Computed values

Within r2SCAN, SrPdSn3 (space group I4mm) is found to have an intraband plasma frequency Ωp of 4.6 eV, a square root of the mean-square Fermi velocity of 0.79 ×10⁶ m/s, a N(EF) for both spins of 0.34 per eV per atom, a λ of 0.44, an electron–phonon transport coupling constant λtr of 0.44 and a median phonon energy weighted by α_tr²F(ω)/ω of 9.5 meV.
Within r2SCAN, CaNi2Si2 (space group I4/mmm) is found to have an ωp (E ∥ a) of 5.5 eV and a ħω_p,c of 5.5 eV.
niobium tin carbide MAX phase was studied in r2SCAN, where its intraband plasma frequency Ωp equals 5.5 eV, its square root of the mean-square Fermi velocity equals 0.68 ×10⁶ m/s, its electron–phonon coupling-weighted log-average phonon energy ħω_log equals 23 meV, its Allen–Dynes root-mean-square phonon frequency ω2 equals 34 meV, its λ⟨ω²⟩ equals 530 meV² and its λ-weighted median phonon energy equals 21 meV.
C54 TiSi2 (space group Fddd) was studied in r2SCAN, where its intraband plasma frequency Ωp equals 5.3 eV, its square root of the mean-square Fermi velocity equals 0.65 ×10⁶ m/s, its electron–phonon coupling-weighted log-average phonon energy ħω_log equals 31 meV, its Allen–Dynes root-mean-square phonon frequency ω2 equals 34 meV, its λ⟨ω²⟩ equals 350 meV² and its λ-weighted median phonon energy equals 32 meV. As measured, it has a plasma energy of 4.2 eV (optical).
Within r2SCAN, beta-tungsten monoboride is found to have an ωp (E ∥ a) of 6.6 eV, a b-axis plasma energy of 7.4 eV and a ħω_p,c of 8.2 eV.
C1b MnPtSn was studied in PBEsol, where its Drude plasma energy ħω_p in the majority-spin channel equals 5.0 eV, its majority-spin density of states at the Fermi level equals 0.25 per eV per atom, its e–ph coupling parameter λ_maj of majority-spin electrons equals 0.25, its λtr (majority spin) equals 0.24, its plasma frequency of the minority-spin carriers equals 2.2 eV and its Fermi-level DOS of minority-spin electrons equals 0.38 per eV per atom.
YRhGa (space group Pnma) was studied in r2SCAN, where its intraband plasma frequency Ωp equals 3.7 eV, its square root of the mean-square Fermi velocity equals 0.41 ×10⁶ m/s, its electron–phonon coupling-weighted log-average phonon energy ħω_log equals 11 meV, its Allen–Dynes root-mean-square phonon frequency ω2 equals 14 meV, its λ⟨ω²⟩ equals 110 meV² and its λ-weighted median phonon energy equals 12 meV.
BaZnGe (space group P63/mmc) was studied in r2SCAN, where its ωp (E ∥ a) equals 2.1 eV and its ħω_p,c equals 1.1 eV.
Within r2SCAN, MAX-phase Ti2GaC is found to have an intraband plasma frequency Ωp of 3.9 eV, a square root of the mean-square Fermi velocity of 0.49 ×10⁶ m/s, an electron–phonon coupling-weighted log-average phonon energy ħω_log of 27 meV, an Allen–Dynes root-mean-square phonon frequency ω2 of 39 meV, a λ⟨ω²⟩ of 280 meV² and a λ-weighted median phonon energy of 32 meV.
SrAu2Ga2 (space group P4/nmm) was studied in PBEsol+SOC, where its intraband plasma frequency Ωp equals 4.8 eV, its square root of the mean-square Fermi velocity equals 0.65 ×10⁶ m/s, its N(EF) for both spins equals 0.43 per eV per atom, its λ equals 0.68, its electron–phonon transport coupling constant λtr equals 0.68 and its median phonon energy weighted by α_tr²F(ω)/ω equals 5.6 meV.
Zr5CN4 (space group R-3m) was studied in r2SCAN, where its intraband plasma frequency Ωp equals 7.1 eV, its square root of the mean-square Fermi velocity equals 0.90 ×10⁶ m/s, its electron–phonon coupling-weighted log-average phonon energy ħω_log equals 31 meV, its Allen–Dynes root-mean-square phonon frequency ω2 equals 40 meV, its λ⟨ω²⟩ equals 1200 meV² and its λ-weighted median phonon energy equals 26 meV.
Y2PdCuGa4 (space group Amm2) was studied in r2SCAN, where its intraband plasma frequency Ωp equals 3.3 eV, its square root of the mean-square Fermi velocity equals 0.52 ×10⁶ m/s, its electron–phonon coupling-weighted log-average phonon energy ħω_log equals 15 meV, its Allen–Dynes root-mean-square phonon frequency ω2 equals 17 meV, its λ⟨ω²⟩ equals 83 meV² and its λ-weighted median phonon energy equals 15 meV.
Y2RuAl4Ge2 (space group I4/mmm) was studied in r2SCAN, where its intraband plasma frequency Ωp equals 3.4 eV, its square root of the mean-square Fermi velocity equals 0.48 ×10⁶ m/s, its N(EF) for both spins equals 0.36 per eV per atom, its λ equals 0.40, its electron–phonon transport coupling constant λtr equals 0.39 and its median phonon energy weighted by α_tr²F(ω)/ω equals 21 meV.
zirconium tin carbide MAX phase was studied in PBEsol+SOC, where its intraband plasma frequency Ωp equals 4.7 eV, its square root of the mean-square Fermi velocity equals 0.55 ×10⁶ m/s, its electron–phonon coupling-weighted log-average phonon energy ħω_log equals 21 meV, its Allen–Dynes root-mean-square phonon frequency ω2 equals 31 meV, its λ⟨ω²⟩ equals 430 meV² and its λ-weighted median phonon energy equals 23 meV.
FeCo4Ni4 (space group I4/mmm) was studied in PBEsol, where its Drude plasma energy ħω_p in the majority-spin channel equals 5.2 eV, its majority-spin density of states at the Fermi level equals 0.16 per eV per atom, its e–ph coupling parameter λ_maj of majority-spin electrons equals 0.065, its λtr (majority spin) equals 0.061, its plasma frequency of the minority-spin carriers equals 2.5 eV and its Fermi-level DOS of minority-spin electrons equals 0.70 per eV per atom.
Sc3MgCu2 (space group P4/mmm) was studied in r2SCAN, where its ωp (E ∥ a) equals 4.4 eV and its ħω_p,c equals 3.7 eV.
Within PBEsol+SOC, tungsten aluminium boride MAB phase is found to have an ωp (E ∥ a) of 4.1 eV, a b-axis plasma energy of 2.0 eV and a ħω_p,c of 3.1 eV.
YTe2 (space group P4/nmm) was studied in PBEsol+SOC, where its ωp (E ∥ a) equals 5.7 eV and its ħω_p,c equals 0.67 eV.
Within r2SCAN, L10 AgAu is found to have an intraband plasma frequency Ωp of 8.7 eV, a square root of the mean-square Fermi velocity of 1.40 ×10⁶ m/s, a N(EF) for both spins of 0.26 per eV per atom, a λ of 0.18, an electron–phonon transport coupling constant λtr of 0.18 and a median phonon energy weighted by α_tr²F(ω)/ω of 9.7 meV. In the lab, Au0.5Ag0.5 (alloy, Fm-3m) shows a plasma energy of 9.02 eV (film, Drude term of a Drude plus two-critical-point model).
CuAl2-type Ta2Ni (space group I4/mcm) was studied in PBEsol+SOC, where its ωp (E ∥ a) equals 3.4 eV and its ħω_p,c equals 4.2 eV.
Within r2SCAN, LaPdGa (space group Pnma) is found to have an intraband plasma frequency Ωp of 2.7 eV, a square root of the mean-square Fermi velocity of 0.36 ×10⁶ m/s, an electron–phonon coupling-weighted log-average phonon energy ħω_log of 7.8 meV, an Allen–Dynes root-mean-square phonon frequency ω2 of 10 meV, a λ⟨ω²⟩ of 62 meV² and a λ-weighted median phonon energy of 8.2 meV.
Within r2SCAN, Y3Pd5 (space group Cmcm) is found to have an intraband plasma frequency Ωp of 3.4 eV, a square root of the mean-square Fermi velocity of 0.52 ×10⁶ m/s, an electron–phonon coupling-weighted log-average phonon energy ħω_log of 9.6 meV, an Allen–Dynes root-mean-square phonon frequency ω2 of 12 meV, a λ⟨ω²⟩ of 32 meV² and a λ-weighted median phonon energy of 9.9 meV.
Within r2SCAN, Zr4NiP (space group P4/mcc) is found to have an ωp (E ∥ a) of 2.5 eV and a ħω_p,c of 3.1 eV.
Within r2SCAN, YNiAl4 (space group Cmcm) is found to have an intraband plasma frequency Ωp of 4.4 eV, a square root of the mean-square Fermi velocity of 0.60 ×10⁶ m/s, a N(EF) for both spins of 0.36 per eV per atom, a λ of 0.33, an electron–phonon transport coupling constant λtr of 0.34 and a median phonon energy weighted by α_tr²F(ω)/ω of 22 meV.